Calculated properties

At the r2SCAN level, AcTaO4 (P21/c) shows a volume of 14.0 Å³ per atom.
According to r2SCAN, BaPd5Sb4 (C2/m, #12) has a volume of 24.3 Å³ per atom.
According to r2SCAN+U, Cs3NiO3 (P-1, #2) has a volume of 24.2 Å³ per atom.
According to r2SCAN, Be2Al2O5 (Cm) has a volume of 9.8 Å³ per atom.
According to HSE06, GaAl2As3 (Cmc21, #36) has a volume of 22.9 Å³ per atom.
According to r2SCAN+rVV10, SnBi8Se (Imm2, #44) has a volume of 34.1 Å³ per atom.
At the r2SCAN level, La3AlCO4 (P4/nmm, #129) shows a volume of 17.1 Å³ per atom.
According to PBEsol, ordered Hf0.5Zr0.5Be2 (P6/mmm, #191) has a volume of 13.1 Å³ per atom.
In the lab, CdS (F-43m) shows a volume of 24.81 Å³/atom (diffraction). According to r2SCAN, zinc-blende CdS (F-43m) has a volume of 25.4 Å³ per atom.
According to r2SCAN+rVV10, Rb3Tl4Br7 (Cmmm, #65) has a volume of 32.1 Å³ per atom.
At the r2SCAN+rVV10 level, Li5Ir4F (R-3m, #166) shows a volume of 12.0 Å³ per atom.
According to r2SCAN, Pt5AsSe3 (Pc, #7) has a volume of 18.7 Å³ per atom.
At the r2SCAN level, TaIrAl (Cmcm) shows a volume of 15.3 Å³ per atom.
At the r2SCAN+rVV10 level, ordered Mg0.5Hg0.5Te (R3m, #160) shows a volume of 34.0 Å³ per atom.
At the r2SCAN level, V3SiN (Cmcm, #63) shows a volume of 11.2 Å³ per atom.
At the r2SCAN level, CaSc7O8 (Fm-3m) shows a volume of 11.2 Å³ per atom.